compound & symmetry & case & functional & remark & result & experimental value \\
\hline
W2Re2S4TeSe3 & Pm & - & PBE+D3(BJ) & - & volume 19 Å³ per atom & - \\
C$_{2}$SiW & P6$_{3}$mc & chromium replacing tungsten, on 1 of 8 sublattice sites & r2SCAN & doubtful & substitution energy -0.4 eV & - \\
Co$_{2}$CuNi$_{2}$ & R-3m & - & r2SCAN+rVV10 & - & computed band gap 0.0 eV & - \\
PbSnSSe & R3m & (11-20) surface, 8.4 Å film & PBE0@PBE & - & computed band gap 2.0 eV & - \\
Mo$_{2}$SSe$_{3}$ & P-6m2 & phosphorus replacing sulfur, on 1 of 6 sublattice sites & SevenNet-l3i5+D3(BJ) (machine-learned potential) & - & substitution energy 1.0 eV & - \\
Al$_{2}$AsP & P-4m2 & - & PBE & doubtful & mean electronic relative permittivity 8.797; long-wavelength refractive index (mean over directions) 2.966 & - \\
CGe$_{6}$Si & P3m1 & tin replacing germanium (site 5 of 6), on 1 of 24 sublattice sites & PBE & - & lattice constant a 3.882 Å; lattice constant c 12.78 Å; mean distance from the doped site to its 4 nearest neighbours 2.540 Å; change in volume per atom 1.902 % & - \\
B2 LuAu & Pm-3m & neutral Lu vacancy, 32-atom cell, Au-rich & PET-OMat-S (machine-learned potential) & - & formation energy 0.3 eV & - \\
AlInN$_{4}$Y$_{2}$ & P3m1 & (11-20) slab, film 5.4 angstroms in thickness & HSE06@PBE & - & computed smallest direct gap 1.969 eV & - \\
Al$_{3}$Ru$_{2}$ & - & slab cut parallel to the (001) plane, approximately 7 Å thick, with Co on the outermost Al sites & PBEsol & - & mean distance to the nearest neighbour 2.507 Å; height between the outermost atoms 5.279 Å; distance from a replaced site to the nearest atom of the rest of the film 2.481 Å & - \\
Cs$_{2}$P$_{3}$ & Fmmm & potassium replacing cesium (10-fold site), on 1 of 12 sublattice sites & PBEsol & - & lattice constant a 9.240 Å; lattice constant b 9.841 Å; lattice constant c 15.08 Å; mean distance from the doped site to its 10 nearest neighbours 3.473 Å; change in volume per atom -1.210 % & - \\
Hf$_{3}$O$_{8}$Zr & Pmm2 & neutral zirconium interstitial, 24 atoms per supercell, pure elements as reference & PBE & - & formation energy 3.8 eV & - \\
L12 Co$_{3}$Pd & - & - & PBEsol & - & bulk modulus 222 GPa & - \\
BiSbSeTe2 & R3m & sheet, 3 layers & HSE06@PBE & - & computed band gap 0.5 eV & - \\
Si3C2Ge & C2 & (100) surface, 14.9 Å film & PBE & - & ionization energy 5.1 eV & - \\
Co$_{8}$NbTi$_{2}$W & Pmm2 & neutral vacant titanium site (next to 12 Co, 2 Nb and 2 Ti), 24-atom simulation cell & PBEsol & doubtful & net spin moment of the cell 1.831 μB & - \\
AgO$_{3}$Ta & R-3c & (11-20) slab, film 5.5 angstroms in thickness & PBEsol & - & computed band gap 2.2 eV & - \\
zinc-blende SZn & - & (1 1 0) slab, film 15.4 angstroms in thickness & LDA & - & electron affinity 4.1 eV & electron affinity = 3.8 eV ((110) face, photoemission ionisation energy minus band gap) \\
GeRu$_{2}$Si & P2$_{1}$ & neutral vacant silicon site, 32-atom simulation cell & PBE & - & mean outward shift of the defect site's first shell of neighbours -0.035 Å; largest shift of a host atom 0.135 Å & - \\
C$_{3}$MoSi$_{2}$ & P3m1 & indium replacing silicon (site 4 of 4), with 25% indium & r2SCAN & - & lattice constant a 3.165 Å; lattice constant c 16.64 Å; mean distance from the doped site to its 4 nearest neighbours 2.166 Å; change in volume per atom 8.140 % & - \\
GeO$_{4}$Si & C2 & - & PW91 & - & electron effective mass 0.63 electron masses & - \\
MgPb & R-3m & - & PBE & - & density of states within about 0.2 eV of the Fermi level 0.315 states/eV per atom; mean Fermi velocity 11.68 10⁵ m/s & - \\
Fe2SSe & P21/m & sheet, 1 layer & r2SCAN+rVV10 & doubtful & work function 4.7 eV & - \\
MnSb$_{2}$Se$_{4}$ & P-1 & neutral vacant selenium site (site 4 of 4), 28 atoms per supercell, pure elements as reference & LDA & not the ground state; doubtful: it includes the strain energy of another functional's geometry & formation energy 1.9 eV & - \\